DFT results

vdW-DF-C09 run on wurtzite indium(III) nitride (P6₃mc) finished: V/N = 16.0 Å³ per atom; vs observed: volume 15.39 Å³/atom (diffraction)
GGA-PBEsol run on W₃GeSi₅ (Cm), +3% [001]/[010] shear strain finished: theoretical Eg = 0.00 eV
GGA-PBE run on 4H-carborundum, +1% strain applied along the [0001] axis finished: minimum optical phonon frequency ω_min at the Γ point (imaginary modes negative) = 190.3 cm⁻¹, mean high-frequency relative permittivity = 7.153, n∞ (orientational average) = 2.675, birefringence Δn (ne − no) = 0.071; vs observed: SiC (4-layer polytype, P63mc): size of the birefringence 0.0543 (doped, at 584 nm, interference fringes in a prism); unstrained SiC (4-layer polytype, P63mc): electronic permittivity 6.56 (in the basal plane, long-wavelength limit of Cauchy fit to measured indices); unstrained SiC (4H, P63mc): refractive index 2.6 (300 K, approximate, below the gap and above infrared absorption bands)
GGA-PBE run on NbC (niobium(IV) carbide) (P6₃/mmc) finished: density ρ = 6.586 g/cm³, avg. NN distance rNN = 2.146 Å, lattice parameter a = 3.718 Å, c-axis length = 4.420 Å, average C-site bond length (4 nearest neighbors) = 2.162 Å; vs observed: NbC (Fm-3m): density 7.7 g/cm³
SevenNet-0 (machine-learned potential) run on ordered SrHf₀.₅Ti₀.₅O₃ (P4/m) finished: minimum optical phonon frequency ω_min at the Γ point (imaginary modes negative) = -249.2 cm⁻¹
GGA-PBE run on TiHf₂N₃ (Immm), (001) plane strained biaxially by -1.6% finished: d_max from Hf to its first coordination shell = 2.257 Å, out-of-plane strain ε⊥ for the (001) orientation = 1.201 %
r²SCAN run on B2 iron monoaluminide, (001) plane strained biaxially by -0.8% finished: electronic DOS in a window of about ±0.2 eV centered on the Fermi energy = 1.056 states/eV per atom, ⟨vF⟩ = 2.955 10⁵ m/s, spin polarisation of the electronic states near the Fermi level = -82.73 %, largest atomic spin magnetic moment = 0.888 μB; vs observed: unstrained FeAl (Pm-3m): ordered moment 0 μB (for Fe)
rSCAN run on AsP, 2D form, biaxial in-plane strain ε = +1.5% finished: IP = 4.94 eV
MACE-MPA-0 (machine-learned potential) run on Co₂NiGe (Fm-3m) finished: Voigt–Reuss–Hill shear modulus = 40.25 GPa, VRH Young's modulus = 114.0 GPa, elastic tensor component C11 = 230.2 GPa, elastic tensor component C12 = 222.0 GPa, elastic tensor component C44 = 115.2 GPa, VRH Poisson's ratio = 0.415
MACE-MPA-0 (machine-learned potential) run on Bi₂Y (Cmce) finished: V/N = 30.7 Å³ per atom
TPSS run on CdSnO₃ (cadmium metastannate) (C2/m), +2.4% strain applied along the [010] axis finished: CBM effective mass = 0.19 m_0
revPBE+D3(BJ) run on BiAuCl₄ (Cmmm) finished: V/N = 28.4 Å³ per atom
SevenNet-l3i5 (machine-learned potential) run on Ge₇C (P-43m) finished: E_form = 0.28 eV atom⁻¹
rev-vdW-DF2 run on Pb₄SnSSe₄ (I4mm), -0.5% strain applied along the [100] axis finished: c-axis length = 30.50 Å, density ρ = 7.587 g/cm³, avg. NN distance rNN = 3.016 Å, minimum first-shell distance around Pb = 2.964 Å, d_max from Pb to its first coordination shell = 3.161 Å, average Poisson strain = 0.163 %
PET-OMAD-S (machine-learned potential) run on Ag₂Y (I4/mmm), constrained to the ScAg₂ lattice finished: minimum optical phonon frequency ω_min at the Γ point (imaginary modes negative) = 148.4 cm⁻¹
MEAM (force field) run on hexagonal close-packed nickel finished: θD from elastic constants = 474.6 K; vs observed: Ni (fcc, Fm-3m): Debye temperature 390 K